formula & symmetry & case & functional & remark & result & measured \\
\hline
3R-gallium selenide & - & ε_biax = +2% in the (0001) plane & HSEsol & - & theoretical direct gap E_g,dir 1.009 eV & unstrained GaSe (R3m): band gap = 2.0 eV \\
indium cobalt oxide (InCo7O12) & Im-3 & - & r²SCAN & - & net magnetic moment μ 0.10 μB per atom & - \\
Si2CGe & P3m1 & ε_biax = -1% in the (0001) plane & PET-OMAD-S (machine-learned potential) & - & volume per atom 14.8 Å3/atom & - \\
indium gallium antimonide (InGa2Sb3) & Imm2 & - & PET-OMAD-S (machine-learned potential) & without LO-TO splitting & ω_max(Γ) 209 cm-1 & - \\
Al4As3Bi & P3m1 & - & GFN1-xTB (tight binding) & without LO-TO splitting & ω_max(Γ) 329 cm-1 & - \\
Pd2Ag7Cu3Sn4 intermetallic & Pm & uniaxial strain ε = -2.4% along [001] & GGA-PBEsol & - & d_max from Pd to its first coordination shell 3.044 Å; average lateral strain 1.001 % & - \\
HfSe2 (hafnium diselenide) & - & isolated sheet, in the unit cell of NbSe2 & GGA-PBEsol & - & DOS within ~0.2 eV of E_F 0.272 states/eV per atom & - \\
Li3AuBr4 & I4/mmm & - & PET-MAD-S 1.6 (machine-learned potential) & - & elastic constant C44 10.16 GPa; ν_H 0.319; polycrystalline longitudinal sound velocity 3.188 km s⁻¹; polycrystalline shear wave velocity 1.643 km s⁻¹; Debye temperature derived from elastic moduli 195.1 K & - \\
PdZnAl4 intermetallic & I422 & ε_biax = +1.2% in the (100) plane & LDA & - & theoretical E_g 0.00 eV & - \\
calcium bismuth oxide (CaBi2O6) & P42/mnm & - & MACE-MPA-0 (machine-learned potential) & - & elastic constant C44 36.42 GPa; ν_H 0.302; polycrystalline longitudinal sound velocity 4.724 km s⁻¹; polycrystalline shear wave velocity 2.518 km s⁻¹; Debye temperature derived from elastic moduli 340.5 K & - \\
iron nickel boride (FeNiB2) & Pmc21 & shear strain of +2.25% between the [001] and [010] directions & GGA-PBEsol & doubtful & DOS within ~0.2 eV of E_F 0.229 states/eV per atom & - \\
ordered SnS0.25Se0.25Te0.5 & Pm & - & r²SCAN+rVV10 & - & E_form -0.37 eV/atom & - \\
Fe3Co10Pd intermetallic & P3m1 & - & GGA-PBEsol & - & volume per atom 10.9 Å3/atom & - \\
ordered In0.5GaAl0.5O3 & R3 & - & GGA-PBEsol & without LO-TO splitting & ω_max(Γ) 670 cm-1 & - \\
anatase titanium dioxide & I41/amd & uniaxial strain ε = +1% along [001] & revPBE & - & lowest q = 0 optical phonon frequency ν_opt (minus sign if imaginary) 91.54 cm-1 & - \\
Ru2CoIrSi8 & R3m & at 12 GPa & PET-MAD-S 1.6 (machine-learned potential) & - & volume per atom 13.6 Å3/atom & - \\
indium lithium selenide (InLiSe) & P4/mmm & - & GGA-PBE & - & ρ_calc 4.284 g/cm³; nearest-neighbor distance averaged over all atoms 2.690 Å; a-axis length 3.748 Å; c 5.538 Å; ⟨d⟩ from the Se site to its 6 NNs 2.690 Å & - \\
ordered W0.5Mo0.5Se2 & P-6m2 & +2.4% biaxial (0001) strain at constant perpendicular cell length & GFN1-xTB (tight binding) & - & elastic strain energy 12.13 meV atom⁻¹; mean in-plane stress σ_∥ (positive = tensile) 3.972 GPa & - \\
Nb5CN4 & R-3m & under 6 GPa & revTPSS & - & theoretical E_g 0.00 eV & - \\
BiSbO4 & P-1 & at 5 GPa & GGA-PBEsol & - & enthalpy relative to the P-4m2 phase -278.0 meV atom⁻¹ & - \\
ordered In0.5Ga0.5As & P3m1 & - & LDA & without LO-TO splitting & ω_max(Γ) 255 cm-1 & - \\
GaAlN2O8 & C2 & +1.6% biaxial strain in the (001) plane, other dimensions held & HSE06@PBE & - & theoretical E_g 6.16 eV & - \\
Sr2FeNiO6 & P4/mmm & - & GGA-PBE & - & volume per atom 11.3 Å3/atom & - \\
ordered MgS0.5Te0.5 & P-4m2 & - & HSE06@PBE & - & theoretical direct gap E_g,dir 2.503 eV & - \\